First-principles data

Formula	Space group	System	Functional	Cell volume per atom [A^3/atom]	measured
ZrHfSiN	R3m	-	PET-MAD-S 1.6 (machine-learned potential)	15	-
TaWMo	Fmm2	+1.6% biaxial strain in the (001) plane	PET-OMat-S (machine-learned potential)	17	-
Zr4CP4	I4/mmm	-	LAK	25	-
K2SbNbO6	Pmm2	-	r2SCAN meta-GGA	13	-
ZrHfO4	P-4m2	+1% (001) biaxial strain	AM05	11	-
L21 Ni2MnGe	-	under an applied pressure of 3 GPa	DFT (PBEsol)	11	-
W3Mo5N8	C2/m	-2% uniaxial strain parallel to [001]	PET-OMat-S (machine-learned potential)	10	-
PbAl2ZrO6	I-42m	-	SevenNet-0 (machine-learned potential)	11	-
WMoS2Se2	Cm	-	PET-MAD-S 1.6+D3(BJ) (machine-learned potential)	19	-
Cd2ZnS3	P3m1	-	MACE-MPA-0 (machine-learned potential)	24	-
As	Cmce	+1.5% uniaxial strain parallel to [001]	DFT-LDA	21	unstrained As (Cmce): volume 22.13 Å³/atom (diffraction)
Cd4SSeTe2	P4/mmm	-	DFT (PBE)	26	-
ZrTiSi2	P21/m	-0.5% biaxial strain in the (010) plane	MACE-MPA-0 (machine-learned potential)	16	-
cubic Laves phase LuAl2	Fd-3m	-	r2SCAN meta-GGA	19	-
Zn5S2Se3	I-4m2	-	Stillinger-Weber (force field)	22	-
CdSiAs2	P3m1	under an applied pressure of 1 GPa	DFT-LDA	23	-
CsCl-type ScRu	-	-	DFT (PBE)	17	volume 16.43 Å³/atom (diffraction)
Pt4GeSi3	Pm	-1% uniaxial strain parallel to [010]	DFT (PBEsol)	15	-
PtPdSi2	Pmn2_1	-	PET-OMAD-S (machine-learned potential)	15	-
Hg2SSe	P-4m2	-	AM05	27	-
Ni3InN	Pm-3m	-	DFT (PBEsol)	11	-
Ta2W2Ge3Si5	Pm	-	r2SCAN meta-GGA	15	-
ScIn2AlO6	R3	-	DFT-LDA	11	-
Pt2NiCuAl12	P3m1	under an applied pressure of 20 GPa	MACE-MPA-0 (machine-learned potential)	14	-
WTaIrPt	Pmm2	at 4 GPa	r2SCAN meta-GGA	15	-
CdSnO2	P4mm	-	PBE+D3(BJ)	17	-
MoSeTe	R3m	-	optB86b-vdW	23	-
Sn2Si6C7Ge	P3m1	-1% biaxial strain in the (0001) plane	PET-MAD-S 1.6 (machine-learned potential)	13	-
ZrNb5CN5	P3m1	under an applied pressure of 8 GPa	r2SCAN meta-GGA	11	-
MgLa2BiO6	R-3	at 4 GPa	r2SCAN meta-GGA	14	-
MgZnO2	P-4m2	under an applied pressure of 4 GPa	SevenNet-0+D3(BJ) (machine-learned potential)	12	-
BiSbSe3	R3m	-	PBE+D3(BJ)	27	-